## tetragonal PbSnTe2 (P4/nmm, #129), neutral Te vacancy (next to 5 Pb and 1 Sn), 32 atoms per supercell, pure elements as reference
PET-OMat-S (machine-learned potential) results
E_f: 1.80 eV

## (010) monoclinic CsGeBr2Cl surface (Cm, #8), film thickness 16.0 Å
PET-MAD-S 1.6+D3(BJ) (machine-learned potential) results
surface energy per unit area: 0.17 J m⁻²

## ordered BiSbSe0.5Te2.5, Ge-for-Sb substitution in a sheet, substitution level 1/4
r2SCAN+rVV10 results
remark: doubtful: it includes the strain energy of another functional's geometry
substitutional energy: 0.81 eV

## monoclinic Zn4Cd2S3Te2Se (Cm, #8)
PBEsol0 results
calculated energy band gap: 1.80 eV

## beta-Sn (I41/amd), (101) surface, 5.7 Å film
DFT (PBE) results
DOS near E_F (about ±0.2 eV): 0.407 states/eV per atom

## hexagonal BAs (P63/mmc, #194)
DFT-LDA results
average volume per atom: 17.6 Å^3/atom
measured: BAs (F-43m): volume 13.63 Å³/atom (diffraction)

## (010) orthorhombic TiSi surface (Cmmm, #65), film thickness 16.4 Å
DFT-LDA results
calculated energy band gap: 0.00 eV
measured: bulk TiSi (Pnma): band gap 0 eV (metallic, no gap)

## (100) tetragonal MoGeSi surface (I4mm, #107), film thickness 4.9 Å
DFT (PBEsol) results
electron work function: 4.80 eV

## Ru3Co (C2/m), (001) surface, 13.7 Å film
DFT (PBEsol) results
remark: doubtful
maximum local spin moment: 0.903 Bohr magnetons

## Pb2SSe (R-3m), (11-20) surface, 6.5 Å film
DFT (PBE) results
electron work function: 4.36 eV

## monoclinic ordered Ge0.7Si0.3 (Cm, #8), In-for-Si substitution (site 3 of 3), substitution level 1/9
DFT (PBEsol) results
unit cell dimension a: 6.918 angstrom
cell length b: 3.998 angstrom
cell parameter along the c axis: 16.37 angstrom
average of the 4 shortest interatomic distances from the doping site: 2.568 angstrom
change in average atomic volume: 1.747 %

## (010) orthorhombic ordered PdSi0.5Ge0.5 surface (Pmc21, #26), film thickness 12.3 Å
DFT (PBE) results
DOS near E_F (about ±0.2 eV): 0.431 states/eV per atom

## (001) cubic AlN surface (Fm-3m, #225), film thickness 10.1 Å
HSE06@PBE results
calculated min. direct gap: 4.450 eV
measured: AlN (F-43m): smallest direct gap 5.93 eV (film, spectroscopic ellipsometry)

## CaH2GeO4 (I-42d)
HSE06@PBE results
calculated energy band gap: 6.20 eV

## (11-20) trigonal ordered Mg0.5Cd0.5S surface (P3m1, #156), film thickness 4.0 Å
DFT-LDA results
surface energy per unit area: 0.53 J m⁻²

## orthorhombic MoB4 (Immm, #71), neutral F interstitial, 25-atom supercell
DFT (PBE) results
DOS near E_F (about ±0.4 eV): 0.163 states/eV per atom

## tetragonal ordered Hf0.5Ti0.5O2 (I41/amd, #141)
DFT (PBE) results
mean clamped-ion dielectric constant: 4.960

## InAlO3 (C2/m), (100) surface, 12.8 Å film
PBEsol+D3(BJ) results
E_vac − E_VBM: 6.70 eV

## RbKH2 (R-3m), neutral H interstitial, 28-atom cell, from the pure elements
DFT (PBE) results
E_f: 1.23 eV

## demicheleite-(Br) (BiSBr), Pb-for-Bi substitution, 25% Pb doping
PBE+D3(BJ) results
calculated max. energy gap near E_F: 1.674 eV
calculated HOMO-LUMO energy gap ΔE_HL: 0.000 eV
measured: undoped BiSBr (SbSI type, Pnma): band gap 1.88 eV

## monoclinic ordered Sn0.125Ge0.125Si0.75 (Cm, #8)
GW (G₀W₀@PBE) results
calculated energy band gap: 0.82 eV

## trigonal Zn5MgS4Te2 (P3m1, #156), neutral S vacancy (site 2 of 4), 36-atom supercell
DFT (PBEsol) results
average displacement of first-nearest-neighbor atoms away from the defect site: 0.002 angstrom
greatest distance moved by any host atom: 0.672 angstrom

## TiTaCoAl3 (Amm2), (010) surface, 3.7 Å film
MACE-MPA-0 (machine-learned potential) results
surface energy per unit area: 1.71 J m⁻²

## triclinic ordered SnS1.5Se0.5 (P-1, #2), neutral S interstitial, 24 atoms per supercell, pure elements as reference
DFT-LDA results
E_f: 1.26 eV